Simulation summary

Calculations on rocksalt GeS (Fm$\bar{3}$m) with GGA-PBEsol yield a longitudinal speed of sound in a polycrystal of 5.609 km/s, a transverse speed of sound in a polycrystal of 3.429 km/s and an elastic Debye temperature of 422.4 K.
Calculations on MgPbAl$_{4}$O$_{8}$ (F$\bar{4}$3m) with MACE-MPA-0 (machine-learned potential) yield a longitudinal speed of sound in a polycrystal of 6.677 km/s, a transverse speed of sound in a polycrystal of 3.110 km/s and an elastic Debye temperature of 468.5 K.
Calculations on Pt7Li (Fm-3m) with PET-OMat-S (machine-learned potential) yield a longitudinal speed of sound in a polycrystal of 3.997 km/s, a transverse speed of sound in a polycrystal of 1.926 km/s and an elastic Debye temperature of 260.7 K.
With PET-OMat-S (machine-learned potential), we obtain for Heusler TaRu2Al (Fm-3m) a longitudinal speed of sound in a polycrystal of 5.853 km/s, a transverse speed of sound in a polycrystal of 3.248 km/s and an elastic Debye temperature of 438.9 K.
Calculations on LiMg2Zn (Fm-3m) (on the lattice of LiMg2Hg) with MACE-MPA-0 (machine-learned potential) yield a longitudinal speed of sound in a polycrystal of 4.117 km/s, a transverse speed of sound in a polycrystal of 2.439 km/s and an elastic Debye temperature of 299.1 K.
With PET-OMat-S (machine-learned potential), we obtain for CuO (Fm$\bar{3}$m) a longitudinal speed of sound in a polycrystal of 5.136 km/s, a transverse speed of sound in a polycrystal of 1.208 km/s and an elastic Debye temperature of 193.7 K. In experiments on CuO (C2/c), the Debye temperature is 390 K (calorimetric, low-temperature heat capacity).
With GGA-PBE, we obtain for SnO (Fm$\bar{3}$m) a longitudinal speed of sound in a polycrystal of 4.321 km/s, a transverse speed of sound in a polycrystal of 1.895 km/s and an elastic Debye temperature of 248.9 K. As measured, SnO (P4/nmm) has a Debye temperature of 245 K.
With GFN1-xTB (tight binding), we obtain for rocksalt VN a longitudinal speed of sound in a polycrystal of 5.832 km/s, a transverse speed of sound in a polycrystal of 2.600 km/s and an elastic Debye temperature of 431.9 K. In the lab, it shows a Debye temperature of 420 K (B1, calorimetric, computed per mole of metal atoms only, low-temperature specific heat).
With PET-OMat-S (machine-learned potential), we obtain for Sc3TlC (Pm-3m) a longitudinal speed of sound in a polycrystal of 5.716 km/s, a transverse speed of sound in a polycrystal of 3.615 km/s and an elastic Debye temperature of 444.4 K.
Calculations on ZrSi (Fm$\bar{3}$m) with GGA-PBEsol yield a longitudinal speed of sound in a polycrystal of 5.973 km/s, a transverse speed of sound in a polycrystal of 3.042 km/s and an elastic Debye temperature of 379.8 K.
With MACE-MPA-0+D3(BJ) (machine-learned potential), we obtain for Na$_{3}$AsS$_{4}$ (I$\bar{4}$3m) (in the unit cell of Na$_{3}$PS$_{4}$) a longitudinal speed of sound in a polycrystal of 4.352 km/s, a transverse speed of sound in a polycrystal of 2.156 km/s and an elastic Debye temperature of 264.0 K.
With GGA-PBEsol, we obtain for SnSiO$_{4}$ (F$\bar{4}$3m) a longitudinal speed of sound in a polycrystal of 7.323 km/s, a transverse speed of sound in a polycrystal of 2.953 km/s and an elastic Debye temperature of 353.1 K.